Simulation summary

Crystal; Space group; Case; Functional; Remark; Calculated band-gap energy [eV]; observed
TaNb2Sb3; Imm2, orthorhombic; at 6 gigapascals; HSEsol; -; 0.0; -
V4InAlC2; P-6m2, hexagonal; -; DFT-HSE06; -; 0.0; -
ReIr5; Cmmm, orthorhombic; (001)-plane biaxial strain: +1.5%; DFT-HSE06; -; 0.0; -
Cu3Ni; R-3m, rhombohedral; -; DFT-PBEsol; -; 0.0; Cu0.75Ni0.25 (alloy, Fm-3m): band gap 0 eV (metallic, no gap)
ZnHg3Se4; Amm2; -; DFT-HSE06; -; 0.3; -
cinnabar HgTe; -; (11-20)-plane biaxial strain: +1%; DFT-HSE06; -; 1.4; unstrained HgTe (zincblende, F-43m): band gap 0.0 eV (298 K, zero-gap, direct)
ZrTiNbPd; Cmm2, orthorhombic; -; DFT-HSE06; -; 0.0; -
BiIn3S2Te4; R3m, rhombohedral; using the BiSc3S2Te4 cell parameters; HSE06+D3(BJ); -; 0.0; -
ZnInGaS4; I-4, tetragonal; -; DFT-HSE06; -; 3.0; -
CsGaPH; P3m1, trigonal; -; DFT (LDA); -; 1.3; -
4H-SiC; -; at 5 gigapascals; r2SCAN0; -; 4.1; SiC (4H, P63mc) at ambient pressure: band gap 3.3 eV (approximate)
Ag3AuSe2; R32, rhombohedral; under uniaxial strain of -2% in the [11-20] direction; r2SCAN+SOC; doubtful: the gap is so narrow that the bands may be crossed or inverted; 0.1; unstrained Ag3AuSe2 (I4132): band gap 0.9 eV (powder, diffuse reflectance)
ScRhGaAl4; P4/mmm; -; DFT (LDA); -; 0.0; -
HP3-SiS2; -; (100)-plane biaxial strain: -1.6%; GLLB-SC; -; 5.2; -
Sr2HfSe4; I4/mmm, tetragonal; -; DFT-PBEsol; doubtful: the gap is so narrow that the bands may be crossed or inverted; 0.1; -
SbS2; C2/m, monoclinic; +1% equibiaxial strain in (001), other strain components zero; HSE06+D3(BJ); -; 1.2; -